1. Co4AgIr (space group P4/mmm): PBEsol+DMFT calculated bandgap 0.00 eV
2. SrVSb2 (space group R-3m): r2SCAN calculated bandgap 0.00 eV
3. anti-La2O3-type Mg3N2, -3% biaxial strain in the (11-20) plane: PBEsol calculated bandgap 1.83 eV [measured: unstrained Mg3N2 (Ia-3): band gap = 2.8 eV]
4. RbYbO2 (space group R-3m): DD-RSH-CAM (remark: 4f levels left out) calculated bandgap 6.69 eV
5. LaZn2GeC (space group Cmcm): MVS calculated bandgap 0.00 eV
6. AgMn2SbTe4 (space group I-42m), on the lattice of AgCu2SbTe4: PBEsol+DMFT calculated bandgap 0.65 eV
7. vacancy-ordered double perovskite Rb2SeBr6 (space group Fm-3m), at 2 GPa: PBEsol+D3 calculated bandgap 1.45 eV
8. C22H14N2 (space group P21/c): HISS calculated bandgap 3.01 eV